Calculated properties

When unstrained HfO2 (monoclinic, P21/c) is measured, the smallest direct gap is 5.61 eV (powder, 300 K, diffuse reflectance). Calculations on HfO2 [P42/nmc] (-2.4% uniaxial strain along [001]) with DFT (LDA) yield a theoretical min. direct gap of 4.262 eV.
With PBE+D3(BJ), we obtain for ordered ZnS0.5Se0.5 [P3m1] a theoretical min. direct gap of 1.387 eV.
With PBE+D3, we obtain for AuBr [P42/ncm] a theoretical min. direct gap of 1.454 eV.
Calculations on CeCuSnH [P-3m1] with r²SCANh yield a theoretical min. direct gap of 0.612 eV.
Experiment gives MgTe (F-43m) at ambient pressure a band gap of 3.5 eV (quoted in the Experimental column of Table 1). Calculations on MgTe [P63mc] (pressurized to 4.5 GPa) with DFT (PBE) yield a theoretical min. direct gap of 2.826 eV.
Measurements on unstrained SiO2 (P42/mnm) find an optical gap of 8.75 eV (single crystal, 290 K, optical absorption threshold). Calculations on SiO2 [P6222] (+1% equibiaxial strain in (11-20)) with TPSS yield a theoretical min. direct gap of 6.246 eV.
With WC, we obtain for Na3OI [Pm-3m] (+2.4% equibiaxial strain in (001), other strain components zero) a theoretical min. direct gap of 1.784 eV.
With DFT (PBEsol), we obtain for Ga2CuAuO4 [P-6m2] a theoretical min. direct gap of 1.386 eV.
Calculations on TaCu2KSe4 [Ama2] with DFT (PBEsol) yield a theoretical min. direct gap of 1.590 eV.
Experimentally, unstrained ZnS (4H, P63mc) has a band gap of 3.85 eV. Calculations on 4H-ZnS [P63mc] (+3.6% equibiaxial strain in (0001)) with TPSS yield a theoretical min. direct gap of 1.939 eV.
Measurements on NaBr (Fm-3m) at ambient pressure find a band gap of 7.1 eV. With hybrid DFT (HSE06), we obtain for rocksalt NaBr (pressurized to 4 GPa) a theoretical min. direct gap of 5.769 eV.
Calculations on ZnCa5O6 [P-3m1] with DFT (r2SCAN) yield a theoretical min. direct gap of 4.213 eV.
With DFT (PBEsol), we obtain for Zn3SnO4 [Cm] a theoretical min. direct gap of 1.475 eV.
With revTPSS, we obtain for PbSrAsI [Pmm2] a theoretical min. direct gap of 1.233 eV.
Experiment gives Si3N4 (Fd-3m) at ambient pressure a band gap of 4.85 eV (powder, soft X-ray emission and absorption). Calculations on beta-Si3N4 (4 GPa, relaxed from the P63 structure) with rSCAN yield a theoretical min. direct gap of 5.230 eV.
With GW (G0W0@PBE), we obtain for CdBaAsF [P4/nmm] (uniaxial strain ε = +3% along [001]) a theoretical min. direct gap of 1.702 eV.